Computed values

At the r2SCAN meta-GGA level, Cu4AlGa2BS8 in C2 (-0.5% biaxial strain in the (001) plane) shows a V/N of 17 Å³/atom.

At the SevenNet-0 (machine-learned potential) level, T′-type La-326 (-2.4% biaxial strain in the (001) plane) shows a V/N of 14 Å³/atom. Measurements on unstrained La3Ni2O6 (I4/mmm) find a volume of 13.83 Å³/atom (298 K, diffraction).

According to DFT (PBEsol), Ir8Ni3 in C2/m (at 5 GPa) has a V/N of 13 Å³/atom.

At the rev-vdW-DF2 level, Cd2Hg2STe3 in P3m1 (-1% biaxial strain in the (0001) plane) shows a V/N of 34 Å³/atom.

According to r2SCAN+D3(BJ), C3ClN in P21/m (at 3 GPa) has a V/N of 14 Å³/atom.

At the r2SCAN+D3(BJ) level, platinum palladium telluride (Pt3PdTe8) in #166 shows a V/N of 27 Å³/atom.

At the r2SCAN meta-GGA level, layered lithium niobite shows a V/N of 10 Å³/atom. Experimentally, it has a volume of 9.66 Å³/atom (diffraction).

At the DFT (PBEsol) level, zinc indium fluoride (ZnInF6) in #148 (+1.2% uniaxial strain along [0001]) shows a V/N of 14 Å³/atom.

At the MACE-MPA-0 (machine-learned potential) level, the Ir-Co-Ni-Al compound Ir2CoNiAl4 in #123 shows a V/N of 13 Å³/atom.

According to DFT (PBEsol), Pb2SnTiO6 in Fm-3m has a V/N of 13 Å³/atom.

At the PET-OMat-S (machine-learned potential) level, ReIr3 in P63/mmc shows a V/N of 15 Å³/atom.

According to DFT (PBEsol), scheelite-type potassium tetraoxotechnetate(VII) in #88 has a V/N of 17 Å³/atom. In the lab, KTcO4 (I41/a) shows a volume of 16.99 Å³/atom (diffraction).

At the DFT (PBEsol) level, the Ru-Co-Pt-Al compound Ru4CoPtAl6 in #123 (+1% biaxial strain in the (001) plane) shows a V/N of 13 Å³/atom.

At the PET-MAD-S 1.6 (machine-learned potential) level, the Ag-Bi compound Ag4Bi in #12 shows a V/N of 20 Å³/atom.

According to rev-vdW-DF2, indium(II) sulfide in #194 (at 8 GPa) has a V/N of 23 Å³/atom. In the lab, InS (Pnnm) at ambient pressure shows a volume of 23.29 Å³/atom (diffraction).

According to PET-OMat-S (machine-learned potential), gold nickel tin antimonide (Au7Ni2Sn2Sb) in #164 (at 12 GPa) has a V/N of 17 Å³/atom.

At the r2SCAN meta-GGA level, aluminum zirconium tantalum nitride (Al2ZrTaN4) in #10 shows a V/N of 10 Å³/atom.

At the r2SCAN meta-GGA level, yttrium tin silicide (Y2Sn3Si2) in #12 shows a V/N of 23 Å³/atom.

At the rVV10 level, C6N6Se3 in P21/m shows a V/N of 16 Å³/atom. When C6N6Se3 (Pbca) is measured, the volume is 20.38 Å³/atom (diffraction).

According to r2SCAN+rVV10, Sn6H18F2N2Pd in #12 has a V/N of 15 Å³/atom.

At the HSE06 hybrid DFT level, SrO2 in C2/c shows a V/N of 15 Å³/atom. Measurements on SrO2 (I4/mmm) find a volume of 13.76 Å³/atom (diffraction).

According to HSE06+D3, C7H9N in #15 (at 1.5 GPa) has a V/N of 8 Å³/atom. In the lab, C7H9N (C2/c) at ambient pressure shows a volume of 9.41 Å³/atom (150 K, diffraction).

At the r2SCAN+SOC level, lanthanum gold nitride (La3AuN3) in #123 shows a V/N of 18 Å³/atom.

According to r2SCAN meta-GGA, the Co-Ga compound Co4Ga in #87 (no spin) has a V/N of 11 Å³/atom.